Relaxed structures from a DFT study of Sr on B's site in BN (F-43m)

They can include metastable forms and reference structures, such as a clean host or a free molecule. Learned potentials proposed many of the starting structures, and made any amorphous part.

A periodic cell (B139N140Sr, charge +2, atomic moments summing to 2.6 μB), relaxed in r2SCAN:
280
Lattice="0 -10.829 -7.2194 10.829 7.2194 0 7.2194 0 10.829" pbc="T T T"
N 2.776 -8.056 -6.307
N 1.176 -9.641 -6.057
N 9.628 -4.8 -6.044
B 3.644 -9.007 -5.395
B 1.827 -7.184 -5.399
B 5.415 -7.221 -5.409
B 7.184 -5.433 -5.395
B 8.946 -3.637 -5.338
B 10.868 -1.727 -5.343
N 2.765 -9.913 -4.45
N 0.914 -8.058 -4.45
N 4.525 -8.116 -4.497
N 2.72 -6.302 -4.504
N 6.306 -6.325 -4.498
N 4.52 -4.508 -4.512
N 8.063 -4.525 -4.45
N 6.318 -2.703 -4.511
N 9.932 -2.712 -4.516
B 1.819 -9.004 -3.574
B 3.616 -7.212 -3.6
B 7.215 -7.227 -3.598
B 1.808 -5.413 -3.608
B 5.41 -5.413 -3.601
B 9.006 -5.431 -3.569
B 3.62 -3.613 -3.615
B 7.192 -3.603 -3.578
B 10.825 -3.607 -3.598
B 9.018 -1.796 -3.602
B 10.825 0.031 -3.579
N 2.713 -8.11 -2.691
N 6.32 -8.125 -2.697
N 4.515 -6.314 -2.701
N 8.114 -6.326 -2.689
N 2.719 -4.521 -2.711
N 6.307 -4.512 -2.692
N 9.923 -4.513 -2.703
N 4.528 -2.714 -2.714
N 8.119 -2.702 -2.702
N 11.729 -2.702 -2.706
N 6.318 -0.901 -2.708
N 9.922 -0.896 -2.702
N 8.118 0.901 -2.708
N 11.731 0.92 -2.691
B 3.609 -9.021 -1.801
B 5.417 -7.214 -1.806
B 3.615 -5.419 -1.8
B 7.218 -5.409 -1.797
B 10.829 -5.416 -1.8
B 1.821 -3.646 -1.819
B 5.419 -3.611 -1.796
B 9.022 -3.605 -1.798
B 12.626 -3.611 -1.807
B 3.65 -1.82 -1.82
B 7.219 -1.8 -1.798
B 10.823 -1.8 -1.8
B 5.42 0 -1.807
B 9.017 0.002 -1.8
B 12.631 0.01 -1.794
B 7.214 1.799 -1.808
B 10.824 1.808 -1.797
N 1.182 -1.185 -1.194
N 4.507 -8.112 -0.908
N 8.126 -8.123 -0.898
N 2.705 -6.31 -0.896
N 6.318 -6.308 -0.906
N 9.928 -6.317 -0.901
N 4.522 -4.519 -0.899
N 8.122 -4.509 -0.899
N 11.729 -4.511 -0.904
N 2.76 -2.759 -0.917
N 6.318 -2.706 -0.898
N 9.925 -2.704 -0.902
N 13.524 -2.705 -0.912
N 4.516 -0.905 -0.903
N 8.119 -0.9 -0.898
N 11.726 -0.897 -0.902
N 6.314 0.899 -0.902
N 9.922 0.905 -0.899
N 8.114 2.699 -0.904
N 11.731 2.709 -0.898
N 9.927 4.509 -0.897
B 5.401 -9.008 -0.033
B 3.603 -7.21 -0.001
B 7.231 -7.192 -0.023
B 5.421 -5.409 0.002
B 9.03 -5.408 0
B 12.628 -5.418 -0.004
B 3.637 -3.635 0.012
B 7.223 -3.606 0.004
B 10.827 -3.607 -0.001
B 14.409 -3.618 -0.027
B 1.879 -1.88 -0.013
B 5.42 -1.806 0.005
B 9.022 -1.803 0.003
B 12.621 -1.801 -0.005
B 3.622 -0.001 0.001
B 7.217 -0.002 0.003
B 10.823 0.002 0.003
B 5.41 1.797 0
B 9.016 1.798 0.003
B 12.631 1.805 0.007
B 7.185 3.575 -0.004
B 10.824 3.596 0.003
B 8.938 5.331 0.027
Sr 10.834 7.197 0.025
N 6.305 -8.071 0.856
N 4.504 -6.302 0.898
N 8.127 -6.312 0.901
N 11.731 -6.317 0.899
N 2.705 -4.509 0.908
N 6.32 -4.51 0.905
N 9.929 -4.508 0.9
N 13.531 -4.514 0.897
N 4.514 -2.709 0.908
N 8.123 -2.706 0.905
N 11.729 -2.705 0.9
N 15.291 -2.693 0.853
N 2.701 -0.894 0.896
N 6.316 -0.904 0.907
N 9.924 -0.9 0.904
N 13.521 -0.891 0.895
N 4.511 0.899 0.907
N 8.117 0.899 0.906
N 11.725 0.908 0.905
N 6.3 2.689 0.906
N 9.92 2.704 0.908
N 8.055 4.446 0.916
N 11.719 4.517 0.897
B 7.219 -8.948 1.734
B 16.168 -3.607 1.731
B 5.4 -7.18 1.792
B 9.037 -7.207 1.798
B 7.224 -5.407 1.804
B 10.832 -5.409 1.799
B 5.419 -3.61 1.811
B 9.026 -3.607 1.804
B 12.628 -3.608 1.799
B 3.616 -1.811 1.816
B 7.221 -1.806 1.808
B 10.826 -1.802 1.804
B 14.399 -1.787 1.788
B 5.417 -0.006 1.811
B 9.022 -0.002 1.808
B 12.622 0.008 1.805
B 7.211 1.791 1.811
B 10.824 1.802 1.81
B 14.433 1.813 1.81
B 9 3.57 1.825
B 12.636 3.605 1.817
B 1.875 0.044 1.876
B 10.793 5.34 1.881
N 6.041 -9.649 2.427
N 8.121 -8.119 2.712
N 6.316 -6.312 2.705
N 9.934 -6.31 2.703
N 4.51 -4.51 2.71
N 8.125 -4.511 2.707
N 11.734 -4.509 2.704
N 15.338 -4.509 2.712
N 6.319 -2.709 2.711
N 9.928 -2.707 2.706
N 13.534 -2.703 2.702
N 4.514 -0.906 2.714
N 8.121 -0.904 2.71
N 11.73 -0.9 2.707
N 15.292 -0.851 2.692
N 6.314 0.895 2.715
N 9.925 0.901 2.711
N 13.525 0.915 2.708
N 8.11 2.689 2.722
N 11.728 2.707 2.712
N 13.532 4.514 2.708
N 11.72 6.327 2.702
N 9.908 4.454 2.768
B 9.104 -8.944 3.646
B 7.223 -7.204 3.608
B 10.864 -7.187 3.606
B 5.412 -5.409 3.611
B 9.03 -5.41 3.605
B 12.638 -5.408 3.606
B 7.221 -3.611 3.608
B 10.832 -3.607 3.605
B 14.425 -3.608 3.608
B 5.418 -1.811 3.613
B 9.026 -1.806 3.608
B 12.63 -1.801 3.607
B 16.17 -1.728 3.605
B 3.637 -0.003 3.641
B 7.22 -0.006 3.613
B 10.829 0 3.61
B 14.411 0.029 3.617
B 5.423 1.802 3.621
B 9.023 1.792 3.62
B 12.629 1.809 3.614
B 10.83 3.582 3.641
B 14.438 3.608 3.613
B 12.636 5.41 3.617
N 8.127 -6.316 4.511
N 11.751 -6.3 4.514
N 6.316 -4.514 4.51
N 9.933 -4.513 4.507
N 13.539 -4.51 4.514
N 4.51 -2.71 4.512
N 8.124 -2.711 4.511
N 11.737 -2.706 4.507
N 15.343 -2.713 4.504
N 6.318 -0.907 4.516
N 9.929 -0.904 4.512
N 13.537 -0.899 4.511
N 17.154 -0.901 4.505
N 4.526 0.902 4.531
N 8.122 0.896 4.519
N 11.732 0.903 4.513
N 15.338 0.907 4.514
N 9.925 2.693 4.528
N 13.534 2.709 4.513
N 11.731 4.51 4.516
N 13.536 6.315 4.516
B 7.218 -5.417 5.409
B 10.84 -5.404 5.414
B 5.41 -3.614 5.41
B 9.028 -3.616 5.402
B 12.635 -3.605 5.414
B 7.22 -1.812 5.409
B 10.838 -1.806 5.403
B 14.432 -1.795 5.422
B 5.42 -0.005 5.419
B 9.029 -0.004 5.412
B 12.638 0.004 5.411
B 16.236 0.01 5.423
B 7.225 1.803 5.417
B 10.833 1.801 5.419
B 14.436 1.809 5.417
B 9.028 3.605 5.423
B 12.635 3.609 5.418
B 14.435 5.406 5.414
N 8.124 -4.525 6.304
N 6.314 -2.714 6.312
N 9.939 -2.717 6.301
N 8.125 -0.909 6.316
N 11.745 -0.903 6.304
N 15.342 -0.901 6.315
N 6.319 0.902 6.322
N 9.931 0.9 6.317
N 13.538 0.903 6.316
N 17.143 0.906 6.319
N 11.733 2.707 6.318
N 15.338 2.708 6.317
N 13.535 4.51 6.318
N 15.338 6.312 6.315
B 7.211 -3.642 7.19
B 9.043 -1.825 7.18
B 12.642 -1.801 7.215
B 7.223 -0.003 7.207
B 10.86 0.005 7.192
B 14.436 0.003 7.221
B 9.038 1.811 7.212
B 12.639 1.808 7.217
B 16.234 1.803 7.218
B 10.833 3.612 7.217
B 14.434 3.606 7.216
B 16.233 5.4 7.208
N 8.137 -2.765 8.067
N 6.322 -0.9 8.123
N 9.984 -0.92 8.068
N 8.12 0.894 8.125
N 11.737 0.904 8.118
N 9.929 2.707 8.122
N 13.537 2.707 8.119
N 17.14 2.703 8.12
N 15.339 4.51 8.121
B 7.231 -1.886 8.948
B 9.104 -0.014 8.949
B 10.841 1.812 9.017
B 12.633 3.609 9.016
B 16.23 3.597 9.017
B 14.426 5.404 9.014
N 9.928 0.898 9.932
N 11.736 2.709 9.923
N 13.532 4.508 9.922

A periodic cell (B63N64Sr, charge +2, net moment 3 μB), relaxed in HSE06:
128
Lattice="-7.2194 0 7.2194 0 7.2194 7.2194 -7.2194 7.2194 0" pbc="T T T"
B -3.61 3.609 0.015
Sr -7.222 7.219 0.071
B -3.616 1.809 1.81
B -5.41 3.604 1.81
B -1.811 3.614 1.81
B -3.605 5.408 1.81
N -2.707 2.705 2.703
N -4.514 4.513 2.703
N -6.327 6.326 2.693
N -8.112 8.111 2.694
B -3.612 0.013 3.611
B -5.408 1.811 3.601
B -1.81 1.808 3.61
B -7.206 3.607 3.612
B -3.611 3.609 3.607
B -0.015 3.61 3.611
B -9.033 5.406 3.635
B -5.411 5.409 3.61
B -1.813 5.406 3.601
B -7.22 7.218 3.618
B -3.608 7.205 3.612
B -5.407 9.031 3.635
N -4.512 2.707 4.507
N -6.315 4.513 4.508
N -2.709 4.51 4.507
N -8.123 6.316 4.51
N -4.515 6.313 4.508
N -9.924 8.124 4.508
N -6.317 8.121 4.51
N -8.125 9.923 4.508
B -3.602 1.811 5.405
B -9.029 3.631 5.41
B -5.408 3.617 5.406
B -1.813 3.601 5.405
B -10.807 5.409 5.409
B -7.217 5.417 5.416
B -3.619 5.406 5.405
B -9.021 7.221 5.416
B -5.419 7.215 5.416
B -7.223 9.02 5.416
B -3.632 9.028 5.41
B -5.411 10.806 5.41
N -6.319 2.707 6.32
N -8.122 4.513 6.314
N -4.514 4.512 6.31
N -9.925 6.316 6.314
N -6.318 6.316 6.314
N -2.709 6.317 6.32
N -11.731 8.119 6.32
N -8.122 8.12 6.314
N -4.515 8.12 6.314
N -9.926 9.924 6.31
N -6.318 9.923 6.314
N -8.121 11.73 6.32
B -7.216 3.622 7.218
B -3.61 3.609 7.205
B -9.021 5.417 7.221
B -5.418 5.416 7.215
B -10.817 7.222 7.218
B -7.22 7.218 7.218
B -3.623 7.215 7.218
B -9.022 9.021 7.215
B -5.418 9.02 7.221
B -12.557 9.1 7.236
B -7.223 10.816 7.218
B -9.102 12.556 7.236
N -8.112 2.703 8.112
N -9.926 4.512 8.122
N -6.316 4.514 8.12
N -11.735 6.326 8.113
N -8.122 6.316 8.119
N -4.516 6.314 8.12
N -9.924 8.122 8.12
N -6.318 8.121 8.119
N -2.705 8.111 8.113
N -8.124 9.923 8.12
N -4.513 9.925 8.122
N -11.684 9.974 8.129
N -9.975 11.682 8.129
N -6.328 11.735 8.112
N -13.242 8.414 8.386
N -8.417 13.243 8.386
B -5.405 3.634 9.031
B -7.222 5.416 9.02
B -3.636 5.404 9.031
B -9.022 7.216 9.021
B -5.418 7.221 9.02
B -10.804 9.033 9.031
B -7.218 9.02 9.02
B -9.035 10.803 9.031
B -12.56 7.245 9.09
B -14.414 9.096 9.09
B -7.246 12.56 9.089
B -9.099 14.412 9.09
N -8.125 4.512 9.923
N -9.927 6.313 9.923
N -6.317 6.316 9.922
N -8.123 8.121 9.923
N -4.513 8.124 9.923
N -9.925 9.924 9.929
N -6.315 9.925 9.923
N -11.734 11.732 9.929
N -11.687 8.132 9.969
N -13.526 9.97 9.969
N -8.134 11.686 9.969
N -9.972 13.524 9.969
B -5.41 5.409 10.809
B -7.22 7.218 10.816
B -9.03 9.028 10.809
B -10.829 10.828 10.831
N -8.118 6.32 11.729
N -9.963 8.128 11.695
N -6.322 8.116 11.729
N -11.731 9.926 11.734
N -8.13 9.961 11.695
N -13.529 11.694 11.695
N -9.928 11.73 11.733
N -11.695 13.528 11.694
B -9.088 7.223 12.569
B -7.225 9.085 12.57
B -14.434 12.57 12.569
B -12.571 14.433 12.568
N -8.38 8.377 13.263
N -13.278 13.278 13.262
N -9.962 9.961 13.527
N -11.696 11.695 13.527
B -9.088 9.085 14.429
B -12.571 12.57 14.428

A periodic cell (B63N64Sr, charge +1, net moment 2 μB), relaxed in HSE06 with forces of up to 0.42 eV/Å left:
128
Lattice="-7.2194 0 7.2194 0 7.2194 7.2194 -7.2194 7.2194 0" pbc="T T T"
B -3.62 3.619 0.006
Sr -0.101 0.09 0.152
B -1.806 3.614 1.808
N -2.703 2.702 2.699
N -4.513 4.511 2.697
N -6.325 6.323 2.686
N -8.106 8.103 2.691
B -1.804 1.803 3.608
B -7.207 3.606 3.608
B -3.609 3.608 3.604
B -9.035 5.401 3.636
B -5.409 5.409 3.603
B -10.838 7.219 3.621
B -7.214 7.212 3.611
B -3.608 7.207 3.607
B -5.403 9.032 3.632
B -7.219 10.835 3.619
N -4.508 2.705 4.504
N -6.312 4.511 4.504
N -2.705 4.508 4.504
N -8.121 6.313 4.509
N -4.512 6.311 4.505
N -9.921 8.121 4.506
N -6.314 8.119 4.508
N -8.121 9.921 4.507
B -9.031 3.633 5.408
B -5.404 3.613 5.403
B -10.825 5.413 5.415
B -7.215 5.415 5.411
B -3.614 5.404 5.403
B -9.021 7.219 5.415
B -5.417 7.213 5.411
B -10.822 9.022 5.41
B -7.22 9.02 5.415
B -3.634 9.03 5.407
B -9.023 10.821 5.409
B -5.414 10.824 5.415
N -6.314 2.705 6.313
N -8.12 4.512 6.311
N -4.51 4.51 6.306
N -9.923 6.316 6.314
N -6.315 6.314 6.311
N -2.704 6.314 6.315
N -11.72 8.122 6.317
N -8.12 8.118 6.314
N -4.514 8.118 6.312
N -9.922 9.922 6.308
N -6.317 9.922 6.314
N -8.122 11.722 6.319
B -7.211 3.618 7.212
B -3.607 3.604 7.207
B -9.022 5.417 7.219
B -5.414 5.412 7.213
B -10.82 7.222 7.218
B -7.218 7.217 7.217
B -3.62 7.21 7.212
B -9.022 9.02 7.216
B -5.419 9.021 7.219
B -12.546 9.088 7.237
B -7.223 10.819 7.218
B -9.094 12.54 7.233
N -8.108 2.701 8.106
N -9.923 4.511 8.119
N -6.313 4.512 8.119
N -11.726 6.325 8.115
N -8.12 6.316 8.118
N -4.513 6.311 8.119
N -9.921 8.123 8.121
N -6.317 8.119 8.118
N -2.702 8.105 8.106
N -8.124 9.92 8.121
N -4.512 9.922 8.119
N -11.676 9.977 8.126
N -9.979 11.674 8.129
N -6.327 11.727 8.115
N -13.22 8.41 8.366
N -8.427 13.204 8.383
B -10.826 5.414 9.021
B -7.22 5.415 9.022
B -3.636 5.398 9.035
B -9.022 7.217 9.02
B -5.417 7.218 9.022
B -10.804 9.033 9.032
B -7.218 9.021 9.021
B -3.615 9.025 9.027
B -12.62 10.85 9.033
B -9.035 10.798 9.033
B -5.414 10.825 9.021
B -12.551 7.252 9.072
B -14.38 9.1 9.088
B -7.246 12.546 9.078
B -9.107 14.386 9.097
N -8.122 4.51 9.922
N -9.923 6.312 9.922
N -6.316 6.315 9.923
N -8.122 8.121 9.921
N -4.511 8.121 9.921
N -9.926 9.923 9.931
N -6.313 9.923 9.922
N -11.736 11.733 9.933
N -11.683 8.128 9.971
N -13.528 9.972 9.972
N -8.132 11.681 9.972
N -9.976 13.524 9.974
B -9.023 5.409 10.822
B -7.219 7.218 10.82
B -9.029 9.028 10.805
B -5.409 9.023 10.822
B -10.832 10.829 10.834
B -12.633 12.631 10.829
N -8.119 6.319 11.725
N -9.963 8.129 11.692
N -6.319 8.119 11.724
N -11.732 9.929 11.736
N -8.13 9.962 11.692
N -13.54 11.7 11.703
N -9.931 11.73 11.736
N -11.701 13.538 11.702
B -9.084 7.211 12.555
B -7.21 9.083 12.556
B -14.394 12.6 12.603
B -12.599 14.397 12.603
N -8.388 8.389 13.228
N -13.356 13.359 13.346
N -9.965 9.964 13.527
N -11.703 11.701 13.538
B -9.098 9.098 14.419
B -12.604 12.606 14.393

A periodic cell (B63N64Sr, net moment 1 μB), relaxed in HSE06 with forces of up to 0.19 eV/Å left:
128
Lattice="-7.2194 0 7.2194 0 7.2194 7.2194 -7.2194 7.2194 0" pbc="T T T"
Sr -7.216 7.223 0.246
N -2.705 2.703 2.695
N -4.516 4.514 2.695
N -6.331 6.33 2.687
N -8.108 8.107 2.687
B -1.806 1.804 3.602
B -3.611 3.608 3.601
B -5.415 5.413 3.602
B -7.22 7.218 3.609
B -5.401 9.037 3.635
N -4.512 2.707 4.502
N -6.316 4.515 4.503
N -2.709 4.51 4.501
N -8.123 6.315 4.508
N -4.517 6.314 4.503
N -9.923 8.123 4.503
N -6.316 8.122 4.509
N -8.124 9.922 4.503
B -3.607 1.805 5.405
B -5.414 3.611 5.405
B -1.807 3.606 5.405
B -7.218 5.413 5.412
B -3.614 5.412 5.405
B -9.025 7.221 5.412
B -5.415 7.216 5.412
B -7.222 9.023 5.412
B -3.617 9.025 5.41
B -5.413 10.822 5.41
N -6.313 2.712 6.316
N -8.12 4.513 6.312
N -4.515 4.513 6.305
N -9.925 6.318 6.312
N -6.318 6.316 6.312
N -2.716 6.311 6.314
N -11.725 8.125 6.315
N -8.122 8.12 6.312
N -4.515 8.118 6.312
N -9.925 9.924 6.305
N -6.32 9.923 6.312
N -8.127 11.724 6.315
B -7.211 3.613 7.214
B -3.61 3.609 7.206
B -9.023 5.415 7.217
B -5.415 5.414 7.214
B -10.825 7.227 7.213
B -7.22 7.218 7.217
B -3.615 7.209 7.213
B -9.025 9.023 7.214
B -5.417 9.021 7.217
B -12.55 9.107 7.229
B -7.229 10.823 7.213
B -9.107 12.551 7.23
N -8.104 2.705 8.109
N -9.925 4.513 8.116
N -6.313 4.516 8.119
N -11.733 6.334 8.109
N -8.121 6.317 8.117
N -4.517 6.311 8.119
N -9.922 8.126 8.119
N -6.319 8.12 8.117
N -2.708 8.103 8.109
N -8.127 9.921 8.119
N -4.515 9.924 8.117
N -11.673 9.984 8.126
N -9.986 11.672 8.125
N -6.335 11.731 8.109
N -13.203 8.453 8.381
N -8.448 13.21 8.371
B -9.022 3.61 9.018
B -5.4 3.637 9.034
B -10.828 5.416 9.018
B -7.219 5.416 9.022
B -3.636 5.399 9.033
B -9.022 7.219 9.022
B -5.418 7.218 9.022
B -10.801 9.038 9.034
B -7.221 9.021 9.022
B -3.612 9.02 9.018
B -9.039 10.802 9.033
B -5.418 10.827 9.017
B -12.543 7.269 9.084
B -14.388 9.115 9.084
B -7.274 12.544 9.08
B -9.114 14.384 9.08
N -8.123 4.511 9.919
N -9.927 6.315 9.919
N -6.317 6.315 9.921
N -8.123 8.121 9.921
N -4.514 8.121 9.919
N -9.924 9.924 9.933
N -6.317 9.925 9.919
N -11.734 11.733 9.933
N -11.679 8.132 9.975
N -13.526 9.978 9.975
N -8.132 11.679 9.974
N -9.979 13.525 9.974
B -7.22 3.619 10.836
B -9.022 5.416 10.823
B -5.413 5.412 10.825
B -10.82 7.219 10.835
B -7.22 7.218 10.827
B -3.62 7.218 10.835
B -9.027 9.025 10.825
B -5.418 9.02 10.823
B -10.829 10.828 10.836
B -7.221 10.818 10.835
B -9.037 12.62 10.853
N -8.121 6.318 11.718
N -9.961 8.118 11.696
N -6.32 8.118 11.719
N -11.73 9.928 11.737
N -8.119 9.959 11.697
N -13.54 11.697 11.696
N -9.929 11.729 11.736
N -11.698 13.538 11.696
B -9.053 7.256 12.589
B -7.259 9.049 12.589
B -9.027 10.834 12.629
B -14.402 12.606 12.59
B -10.823 12.631 12.629
B -12.607 14.399 12.589
N -8.318 8.312 13.313
N -13.344 13.342 13.313
N -9.961 9.959 13.534
N -11.699 11.697 13.534
B -9.06 9.056 14.374
B -10.83 10.828 14.433
B -12.6 12.598 14.374

A periodic cell (B63N64Sr, charge -1), relaxed in HSE06 with forces of up to 0.22 eV/Å left:
128
Lattice="-7.2194 0 7.2194 0 7.2194 7.2194 -7.2194 7.2194 0" pbc="T T T"
Sr -7.22 7.222 0.027
N -2.706 2.704 2.703
N -4.515 4.513 2.702
N -6.327 6.325 2.704
N -8.113 8.111 2.704
B -3.61 3.609 3.609
B -5.419 5.418 3.607
B -7.22 7.218 3.608
B -9.021 9.019 3.607
N -4.514 2.705 4.511
N -6.316 4.513 4.511
N -2.706 4.513 4.511
N -8.124 6.314 4.514
N -4.514 6.314 4.511
N -9.925 8.122 4.511
N -6.316 8.123 4.513
N -8.124 9.924 4.511
B -5.418 3.607 5.417
B -7.219 5.413 5.414
B -3.609 5.417 5.418
B -9.025 7.219 5.414
B -5.415 7.218 5.414
B -10.831 9.02 5.417
B -7.22 9.024 5.414
B -9.022 10.83 5.418
N -6.325 2.708 6.322
N -8.123 4.514 6.314
N -4.515 4.513 6.313
N -9.924 6.314 6.314
N -6.318 6.317 6.316
N -2.709 6.323 6.323
N -11.731 8.114 6.322
N -8.121 8.12 6.316
N -4.516 8.122 6.313
N -9.925 9.924 6.313
N -6.316 9.922 6.313
N -8.115 11.73 6.323
B -7.218 3.607 7.219
B -9.025 5.413 7.22
B -5.414 5.413 7.219
B -10.831 7.22 7.219
B -7.22 7.219 7.219
B -3.609 7.217 7.219
B -9.025 9.024 7.219
B -5.415 9.023 7.219
B -10.829 10.828 7.223
B -7.221 10.829 7.219
B -12.582 9.076 7.276
B -9.078 12.58 7.276
N -8.113 2.707 8.111
N -9.926 4.513 8.121
N -6.315 4.515 8.122
N -11.731 6.325 8.111
N -8.121 6.317 8.119
N -4.516 6.314 8.122
N -9.924 8.123 8.122
N -6.318 8.12 8.119
N -2.709 8.111 8.111
N -8.125 9.922 8.122
N -4.514 9.924 8.121
N -11.683 9.975 8.121
N -9.976 11.681 8.122
N -6.327 11.73 8.111
N -13.266 8.392 8.385
N -8.395 13.264 8.387
B -9.021 3.606 9.02
B -10.832 5.418 9.02
B -7.22 5.413 9.025
B -9.025 7.219 9.025
B -5.415 7.219 9.024
B -10.817 9.033 9.034
B -7.22 9.024 9.024
B -3.608 9.019 9.02
B -12.625 10.841 9.033
B -9.035 10.815 9.034
B -5.42 10.831 9.019
B -10.843 12.623 9.034
B -12.581 7.279 9.076
B -14.378 9.077 9.076
B -7.281 12.579 9.076
B -9.079 14.377 9.076
N -8.124 4.512 9.923
N -9.926 6.314 9.923
N -6.316 6.314 9.921
N -8.124 8.123 9.921
N -4.514 8.123 9.922
N -9.927 9.926 9.927
N -6.316 9.925 9.922
N -11.732 11.73 9.926
N -11.683 8.122 9.974
N -13.536 9.974 9.974
N -8.123 11.681 9.974
N -9.976 13.534 9.975
B -9.021 5.417 10.83
B -10.829 7.222 10.83
B -7.22 7.218 10.829
B -12.625 9.032 10.843
B -9.033 9.031 10.818
B -5.419 9.02 10.829
B -14.435 10.828 10.83
B -10.829 10.828 10.83
B -7.224 10.828 10.83
B -12.626 12.624 10.818
B -9.034 12.623 10.843
B -10.83 14.434 10.83
N -8.115 6.323 11.726
N -9.974 8.121 11.683
N -6.324 8.114 11.726
N -11.731 9.926 11.73
N -8.123 9.972 11.683
N -13.536 11.684 11.683
N -9.928 11.729 11.731
N -11.685 13.534 11.683
B -9.073 7.276 12.583
B -10.841 9.031 12.625
B -7.277 9.071 12.583
B -12.626 10.816 12.625
B -9.032 10.84 12.626
B -14.381 12.584 12.583
B -10.817 12.625 12.625
B -12.586 14.381 12.583
N -8.38 8.378 13.271
N -13.278 13.277 13.269
N -9.973 9.972 13.534
N -11.686 11.685 13.534
B -9.074 9.073 14.377
B -10.83 10.828 14.435
B -12.584 12.583 14.377

A periodic cell (B63N64Sr, net moment 1 μB), relaxed in HSE06 with forces of up to 0.15 eV/Å left:
128
Lattice="-7.2194 0 7.2194 0 7.2194 7.2194 -7.2194 7.2194 0" pbc="T T T"
B -3.603 3.603 0.005
B -3.613 1.809 1.807
B -5.417 3.614 1.809
B -1.806 3.612 1.806
B -3.611 5.418 1.808
N -2.711 2.713 2.709
N -4.519 4.52 2.706
N -6.333 6.33 2.708
N -8.127 8.123 2.714
B -3.609 0.008 3.609
B -5.416 1.812 3.609
B -1.808 1.81 3.613
B -7.224 3.609 3.618
B -3.613 3.615 3.613
B -0.006 3.604 3.604
B -9.036 5.41 3.627
B -5.422 5.422 3.614
B -1.809 5.418 3.61
B -7.229 7.226 3.614
B -3.613 7.224 3.614
B -5.413 9.03 3.621
N -4.517 2.712 4.514
N -6.319 4.517 4.514
N -2.71 4.52 4.515
N -8.128 6.319 4.516
N -4.518 6.319 4.514
N -9.93 8.129 4.515
N -6.321 8.125 4.515
N -8.127 9.932 4.516
B -3.611 1.812 5.416
B -9.029 3.617 5.414
B -5.421 3.615 5.42
B -1.81 3.614 5.417
B -10.796 5.403 5.401
B -7.222 5.418 5.418
B -3.614 5.422 5.421
B -9.025 7.224 5.416
B -5.419 7.222 5.418
B -7.224 9.025 5.415
B -3.62 9.029 5.414
B -5.402 10.796 5.402
N -6.326 2.714 6.324
N -8.125 4.516 6.317
N -4.517 4.518 6.317
N -9.924 6.317 6.314
N -6.321 6.32 6.319
N -2.711 6.328 6.33
N -11.735 8.115 6.318
N -8.124 8.124 6.317
N -4.518 8.125 6.318
N -9.928 9.93 6.315
N -6.317 9.926 6.314
N -8.11 11.744 6.324
B -7.224 3.612 7.225
B -3.617 3.61 7.224
B -9.024 5.415 7.222
B -5.418 5.417 7.222
B -10.827 7.223 7.216
B -7.222 7.221 7.221
B -3.614 7.225 7.228
B -9.027 9.027 7.219
B -5.416 9.024 7.223
B -7.221 10.828 7.219
Sr -7.149 14.286 7.175
B -12.605 9.08 7.273
B -9.096 12.595 7.284
N -8.123 2.715 8.121
N -9.93 4.517 8.124
N -6.319 4.517 8.123
N -11.738 6.326 8.107
N -8.123 6.32 8.121
N -4.518 6.318 8.125
N -9.927 8.124 8.12
N -6.32 8.124 8.121
N -2.716 8.123 8.125
N -8.124 9.928 8.121
N -4.518 9.932 8.124
N -11.695 9.967 8.122
N -9.976 11.686 8.126
N -6.327 11.744 8.107
N -13.326 8.366 8.352
N -8.402 13.307 8.397
B -5.413 3.619 9.03
B -7.223 5.415 9.023
B -3.626 5.41 9.036
B -9.026 7.22 9.025
B -5.416 7.224 9.024
B -10.822 9.032 9.031
B -7.22 9.027 9.025
B -9.036 10.816 9.035
B -12.601 7.285 9.078
B -14.405 9.074 9.069
B -7.287 12.593 9.097
B -9.089 14.408 9.089
N -8.127 4.517 9.927
N -9.929 6.318 9.925
N -6.316 6.316 9.921
N -8.123 8.124 9.924
N -4.517 8.129 9.927
N -9.928 9.924 9.927
N -6.318 9.931 9.925
N -11.731 11.727 9.922
N -11.694 8.124 9.966
N -13.541 9.97 9.969
N -8.128 11.686 9.974
N -9.982 13.539 9.98
B -5.402 5.403 10.796
B -7.218 7.222 10.825
B -9.031 9.031 10.823
B -10.828 10.825 10.828
N -8.11 6.324 11.732
N -9.966 8.124 11.694
N -6.32 8.116 11.73
N -11.73 9.921 11.729
N -8.123 9.965 11.694
N -13.524 11.683 11.681
N -9.924 11.726 11.73
N -11.683 13.525 11.68
B -14.417 12.557 12.543
B -12.551 14.43 12.547
B -9.074 7.282 12.603
B -7.274 9.075 12.605
N -13.199 13.226 13.189
N -8.344 8.351 13.327
N -9.967 9.965 13.54
N -11.683 11.683 13.522
B -9.065 9.068 14.405
B -12.545 12.555 14.414
